Computed values

Compound	Symmetry	Case	Theory	Remark	Result	measured
BaPt2Zn4	P42/mnm	(100) surface, 3.9 Å film	LDA	-	work function 3.83 eV	-
CaRh6As4 (calcium rhodium arsenide)	P-6m2, #187	Si replacing As (9-fold site), 1/12 substitution	HSE06	-	density of states within about 0.4 eV of the Fermi level 0.336 states/eV per atom	-
Cs2Rb2RhO4 (cesium rubidium rhodium oxide)	Cm, #8	-	HSE06	-	density 4.730 g/cm³; mean distance to the nearest neighbour 2.342 Å; lattice constant a 10.14 Å; lattice constant b 6.635 Å; lattice constant c 6.673 Å; β of the conventional cell 109.2 °	-
Y2Te3	Fddd	(001) surface, 19.3 Å film	HISS	doubtful: it includes the strain energy of another functional's geometry	surface energy 0.40 J/m²	-
Ru3Ni	P-6m2	Cu substituting for Ni, 1 in 9	HSE06	-	density of states within about 0.4 eV of the Fermi level 0.651 states/eV per atom	-
ordered Hf0.5Zr2.5In2 (110)	P4/mmm, #123	8.8-Å-thick slab	r2SCAN	-	work function 3.93 eV	-
ScRh2PtB (scandium rhodium platinum boride)	P4/mmm, #123	neutral Pt antisite on the Rh site, 30-atom supercell, referenced to the pure elements	MACE-MPA-0 (machine-learned potential)	-	formation energy 0.13 eV	-
Ca2HfThBr12 (calcium hafnium thorium bromide)	Pmm2, #25	-	LDA	-	electron effective mass 1.10 electron masses	-
Sc-Fe compound Sc5Fe	C2/m, #12	(100) surface, 20.4-Å-thick slab	optPBE-vdW	doubtful: it includes the strain energy of another functional's geometry	surface energy 1.10 J/m²	-
MgHfSb (magnesium hafnium antimonide)	P4/nmm, #129	-	PET-MAD-S 1.6 (machine-learned potential)	-	shear modulus (Hill average) 39.97 GPa; Young's modulus (Hill average) 101.0 GPa; elastic constant C11 112.0 GPa; elastic constant C12 52.36 GPa; elastic constant C13 38.61 GPa; elastic constant C33 158.0 GPa	-
Mo-Ir-Rh-Ni compound MoIrRh3Ni3	P-4m2, #115	-	PBEsol	-	volume 12.7 Å³ per atom	-
BeHg6Te7 (beryllium mercury telluride)	R3, #146	neutral vacancy on the Te sublattice (site 2 of 3), 28-atom simulation cell	PBEsol	-	largest shift of a host atom 0.992 Å	-
Ni2CuIn	I-4m2	neutral Ni vacancy (site 2 of 2), 32-atom cell	PBEsol	-	density of states within about 0.4 eV of the Fermi level 0.729 states/eV per atom	-
Ge4SSeSn4Te6	Pm, #6	-	revPBE0	doubtful	median energy of the optical transitions 2.505 eV	-
ordered InP0.8Sb0.2	Cm, #8	neutral Sb interstitial, 30-atom supercell, referenced to the pure elements	LDA	doubtful: it includes the strain energy of another functional's geometry	formation energy 2.77 eV	-
AuSn3Sb (gold tin antimonide)	P2_1/c, #14	(001) surface, 5.9-Å-thick slab	BEEF-vdW	doubtful	density of states within about 0.2 eV of the Fermi level 0.573 states/eV per atom	-
Na2SrSnCl6 (sodium strontium tin chloride)	R3, #146	neutral vacancy on the Na sublattice (site 1 of 2), 30-atom supercell, referenced to the pure elements	r2SCAN	-	formation energy 3.70 eV	-
CdZn2S3	Imm2	Ga substituting for Cd, 1 in 5	r²SCAN+D3(BJ)	-	substitution energy 1.46 eV	-
CdTe	Pmmn	(100) surface, 11.5 Å film	HSEsol+SOC	-	electron affinity 3.87 eV	CdTe (zinc blende, F-43m): electron affinity = 4.3 eV
Te	Pm-3m, #221	substitutional I, 1/64 substitution	rMS-RPBEl	-	density of states within about 0.4 eV of the Fermi level 0.588 states/eV per atom	-
Pd-In-Ga compound Pd8InGa2	Immm, #71	Zn replacing Pd (next to 2 Ga, 2 In and 7 Pd), 1/24 substitution	PBEsol	-	substitution energy -0.40 eV	-
CdHgZn2S4	I-4	-	rMS-RPBEl	-	electron effective mass 0.14 electron masses	-
FO3SeY (001)	P2_1/c, #14	7.0-Å-thick slab	LDA	doubtful: it includes the strain energy of another functional's geometry	surface energy 0.80 J/m²	-
GaS (gallium sulfide)	R-3m, #166	C replacing S, 1/14 substitution	LDA	-	theoretical widest gap near the Fermi level 1.006 eV; theoretical gap between filled and empty levels 0.221 eV	GaS (3-layer polytype, R-3m): band gap = 2.55 eV (film, room-temperature photoluminescence)
SrTcO3	-	(110) film, about 10 Å thick (on the ordered crystal's own axes), with S for the outermost O	HSEsol	-	electron affinity 3.73 eV	-
HfNb2B4 (hafnium niobium boride)	Immm, #71	-	r2SCAN	-	density of states within about 0.4 eV of the Fermi level 0.167 states/eV per atom	-
ordered Ga0.625Al0.375Sb	Cm, #8	-	SCAN	-	formation energy -0.17 eV per atom	-
LaPt5Sb (lanthanum platinum antimonide)	P-1, #2	neutral Sb antisite on the Pt site (site 1 of 5), 42-atom supercell, referenced to the pure elements	r²SCAN+rVV10	doubtful: it includes the strain energy of another functional's geometry	formation energy -0.15 eV	-
ordered TlBr0.8I0.2 (110)	C2/m, #12	8.9-Å-thick slab	HSE06	-	theoretical smallest direct gap 3.527 eV	-
BaMg2Au	Cmcm	(001) surface, 16.8 Å film	PBEsol	-	surface energy 0.73 J/m²	-
Hf2SSeTe2	C2/m, #12	-	rev-vdW-DF2	-	formation energy -1.16 eV per atom	-
As2Ga3P	C222_1, #20	neutral P antisite on the As site (site 2 of 2), 24-atom supercell, referenced to the pure elements	mBEEF	doubtful: it includes the strain energy of another functional's geometry	formation energy -0.04 eV	-